Computed values

WCu7 (Fm-3m); DFT-r2SCAN; lattice parameter a 7.324 Å; ρ 10.63 g/cm3; mean nearest-neighbor separation 2.589 Å
UCu$_2$P$_2$O$_{10}$ (C2/m, #12), (010) in-plane biaxial strain of +3%; DFT-r2SCAN; largest local magnetic moment (spin contribution) 0.713 μ_B; strain energy per atom 10.58 meV per atom; ⟨σ$_∥$⟩ (tension positive) 4.226 GPa
Pt$_8$Sn (I4/mmm, #139); DFT-PBEsol; E$_f$ -0.17 eV atom⁻¹
ullmannite-type IrBiS, uniaxially strained by -3.6% along [001]; r²SCAN+D3(BJ)+SOC (remark: doubtful); directional harmonic mean hole mass ⟨1/m$_h$*⟩⁻¹ 0.381 m0
Sn$_6$S$_2$OTe$_3$ (C2/m, #12); PET-MAD-S 1.6 (machine-learned potential); cell volume per atom 26.6 Å³ per atom
Ni$_3$PdAu$_4$Bi$_8$ (P$\bar{3}$m1, #164); DFT-PBEsol; cell volume per atom 22.4 Å³ per atom
ScNb3Co8 (R3m); DFT-r2SCAN (remark: doubtful: a missing or small moment may come from starting with too little spin, or none); DOS near E$_F$ (about ±0.4 eV) 1.311 states/eV per atom
SnPb$_2$O$_4$ (Pmc2$_1$, #26); MACE-MPA-0 (machine-learned potential); cell volume per atom 19.3 Å³ per atom
La$_2$VAlO$_6$ (P4/mmm, #123); DFT-PBEsol; cell volume per atom 11.1 Å³ per atom
Nb$_2$RuTi$_3$ (P6$_3$/mmc, #194); PET-OMat-S (machine-learned potential); softest optical mode frequency at q = 0 (negative if unstable) 117.9 cm^-1
MgIn (C2/m, #12); MS0; theoretical electronic band gap 0.00 eV
YAgAl (P-6m2); DFT-r2SCAN; shear sound speed (polycrystalline) 2.807 km/s; Debye characteristic temperature from elastic data 333.6 K
ScHf$_2$N$_3$ (P$\bar{3}$m1, #164); rMS-RPBEl; DOS near E$_F$ (about ±0.2 eV) 0.242 states/eV per atom
NpFe2Si2 (I4/mmm), +4.5% biaxial strain in the (001) plane; SCAN+rVV10 (remark: doubtful); magnetic moment 0.06 μB per atom
C$_{15}$H$_7$Cl$_2$N$_4$O$_2$ (P2$_1$/c, #14), at 0.5 GPa; HSE06+D3(BJ) (remark: doubtful: the cell isn't fully relaxed); cell volume per atom 11.1 Å³ per atom [experiment: C15H7Cl2N4O2 (P21/c) at ambient pressure: volume 11.85 Å³/atom (293 K, diffraction)]
Ti$_2$FeNi$_9$ (P4/mmm, #123); DFT-PBEsol (remark: without LO-TO splitting); highest phonon wavenumber at q = 0 (without LO–TO splitting) 300 cm^-1